Simulation summary

Formula & Symmetry & Case & Functional & Remark & Result & expt. \\
\hline
HfMoPb$_2$S$_4$ & P$\bar{6}$m2 & neutral hafnium vacancy (V$_{\mathrm{Hf}}$), pure-element reservoirs, 32-atom supercell & DFT (PBEsol) & - & formation energy E$_f$ 4.52 eV & - \\
InGaO$_3$ & R$\bar{3}$ & - & PBE+D3 & doubtful: it includes the strain energy of another functional's geometry & formation enthalpy -1.74 eV atom⁻¹ & - \\
(10$\bar{1}$0) ordered Hf$_{0.5}$Zr$_{0.5}$C surface & R$\bar{3}$m & 3.8 Å thick film & DFT (r2SCAN) & - & VBM depth below vacuum 3.65 eV & - \\
(110) full-Heusler MnNi$_2$Al surface & - & 8.1 Å thick film & DFT (PBEsol) & - & magnetization M 1.02 Bohr magnetons per atom & - \\
(010) ordered Zr$_{0.5}$Ti$_{0.5}$Si surface & Pmc2$_1$ & 5.1 Å thick film & DFT-LDA & - & electronic DOS in a window of about ±0.2 eV centered on the Fermi energy 1.169 states/eV per atom & - \\
(111) body-centered cubic K surface & - & 7.6 Å thick film & DFT (PBEsol) & doubtful: it includes the strain energy of another functional's geometry & surface energy per unit area 0.15 J/m^2 & K (bcc, Im-3m): mean surface energy = 0.149 J/m² \\
rutile-type SiO$_2$ & - & neutral interstitial oxygen (O$_{\mathrm{i}}$), 24-atom supercell & HSE03 & - & calculated largest gap near E$_F$ 7.197 eV; calculated energy gap between occupied and unoccupied states 7.197 eV & undoped SiO2 (P42/mnm): optical gap = 8.75 eV (single crystal, 290 K, optical absorption threshold) \\
(10$\bar{1}$0) 4H-SiC surface & - & 10.7 Å layer with hydrogen surface passivation & DFT (PBEsol) & - & VBM depth below vacuum 4.97 eV & - \\
(10$\bar{1}$0) RhCo surface & P6$_3$/mmc & 6.9 Å thick film & MACE-MPA-0 (machine-learned potential) & - & surface energy per unit area 1.88 J/m^2 & - \\
CdZnTe2 & P3m1 & (11-20) surface, 4.4 Å film & PBE0@PBE & - & calculated E$_g$ (direct) 3.900 eV & - \\
GeSiO4 & C2221 & (110) surface, 5.0 Å film & DFT (r2SCAN) & - & mean nearest-neighbor separation 1.652 Å; separation of the film's two opposite outermost atomic planes 2.354 Å; minimum interatomic distance 1.616 Å & - \\
(100) Zn$_2$NCl surface & Pna2$_1$ & 9.1 Å thick film & PBE+D3 & - & calculated E$_g$ (direct) 1.982 eV & bulk Zn2NCl (Pna21): band gap = 3.21 eV \\
LiAgCo$_2$O$_4$ & C2/m & - & DFT (PBEsol) & - & Hill-averaged shear modulus G$_H$ 26.05 GPa; aggregate Young's modulus Y (VRH) 73.76 GPa; isotropic Poisson ratio (VRH) 0.416; longitudinal wave velocity of the polycrystalline aggregate 5.231 km/s; shear sound speed (polycrystalline) 1.988 km/s; Debye temperature from elastic constants 318.8 K & - \\
ordered Cd$_{0.5}$Zn$_{0.5}$S$_{0.5}$Se$_{0.5}$ & P3m1 & chlorine-on-sulfur substitution (Cl$_{\mathrm{S}}$), substituted fraction x = 1/9 & DFT (r2SCAN) & - & length of lattice vector a 4.093 Å; cell parameter along the c axis 6.778 Å; average nearest-neighbor distance at the 4-coordinate dopant site 2.768 Å; change in cell volume per atom 2.546 % & - \\
ordered W$_{0.75}$Mo$_{0.25}$Se$_{0.75}$S$_{0.75}$Te$_{0.5}$ & Pm & - & PET-OMat-S+D3(BJ) (machine-learned potential) & - & bulk modulus B 53 GPa & - \\
(110) HfSnS$_4$ surface & Imma & 5.2 Å thick film & DFT (PBE) & - & mean nearest-neighbor separation 2.411 Å; separation of the film's two opposite outermost atomic planes 3.587 Å; minimum interatomic distance 2.380 Å & - \\
Li$_2$ZrTeO$_6$ & R3 & - & HSEsol & - & calculated largest gap near E$_F$ 4.665 eV; calculated energy gap between occupied and unoccupied states 4.665 eV & band gap = 4.06 eV \\
AgTlSe & Pnma & antimony-on-selenium substitution (Sb$_{\mathrm{Se}}$), substituted fraction x = 1/8 & DFT (PBE) & - & length of lattice vector a 8.570 Å; cell length b 4.683 Å; cell parameter along the c axis 7.702 Å; average nearest-neighbor distance at the 3-coordinate dopant site 2.780 Å; change in cell volume per atom 1.449 % & - \\
2H-TaS2 & P63/mmc & sheet, 1 layer & PBE+D3(BJ) & - & electronic DOS in a window of about ±0.2 eV centered on the Fermi energy 0.748 states/eV per atom & - \\
Cd2P3I & C2/c & - & DFT (PBEsol) & - & calculated E$_g$ 1.06 eV & band gap = 1.74 eV (powder) \\
BaCaTi2O6 & Amm2 & neutral Ti vacancy, 30-atom cell, from the pure elements & SevenNet-0 (machine-learned potential) & - & formation energy E$_f$ 11.60 eV & - \\
alpha-V$_2$O$_5$ & - & tin-on-vanadium substitution (Sn$_{\mathrm{V}}$), doped with 25% tin & hybrid DFT (HSE06) & - & calculated largest gap near E$_F$ 1.796 eV; calculated energy gap between occupied and unoccupied states 0.000 eV; total spin moment m$_s$ of the cell 1 Bohr magnetons; largest on-site spin moment 0.695 Bohr magnetons & undoped V2O5 (Pmmn): optical gap = 2.31 eV (powder, diffuse reflectance) \\
(0001) layered hexagonal AlN surface & - & 12.6 Å thick film & DFT (PBE) & - & mean nearest-neighbor separation 1.913 Å; separation of the film's two opposite outermost atomic planes 10.55 Å; minimum interatomic distance 1.912 Å & - \\
Sc$_3$BiS$_2$Se$_2$Te$_2$ & - & freestanding sheet & DFT-LDA & - & mean nearest-neighbor separation 2.645 Å; height difference Δz between the highest and lowest atoms 6.455 Å; length of lattice vector a 3.833 Å; cell length b 6.804 Å; average distance d$_{avg}$ from Bi to the 6 nearest atoms 2.967 Å; average distance d$_{avg}$ from Sc to the 6 nearest atoms 2.684 Å & - \\
InGa$_4$AlN$_6$ & Cm & - & PBE0@PBE & - & calculated E$_g$ (direct) 3.562 eV & - \\
TaRhS$_4$ & - & freestanding sheet & hybrid DFT (HSE06) & - & EA 5.34 eV & - \\
Nb$_2$CAs MAX phase & - & neutral interstitial arsenic (As$_{\mathrm{i}}$), pure-element reservoirs, 32-atom supercell & DFT (PBEsol) & - & formation energy E$_f$ 6.13 eV & - \\
(010) Ag$_2$CuSn surface & P2$_1$/m & 4.6 Å thick film & DFT (r2SCAN) & doubtful: it includes the strain energy of another functional's geometry & surface energy per unit area 0.74 J/m^2 & - \\
(001) face-centered cubic Mg surface & - & 11.3 Å thick film & DFT (PBE) & - & electronic DOS in a window of about ±0.2 eV centered on the Fermi energy 0.514 states/eV per atom & - \\
BiSbTe$_3$ & R3m & freestanding sheet, thickness of 2 layers & GLLB-SC & - & calculated E$_g$ (direct) 0.820 eV & - \\
In$_2$AlSb$_3$ & P3m1 & neutral antimony vacancy (V$_{\mathrm{Sb}}$) (next to 1 Al and 3 In), 24-atom supercell & r2SCAN+D4 & - & calculated energy gap between occupied and unoccupied states 0.000 eV & - \\
(11$\bar{2}$0) SrAlGeH surface & P3m1 & 6.4 Å thick film & DFT (PBE) & - & electron work function 4.01 eV & - \\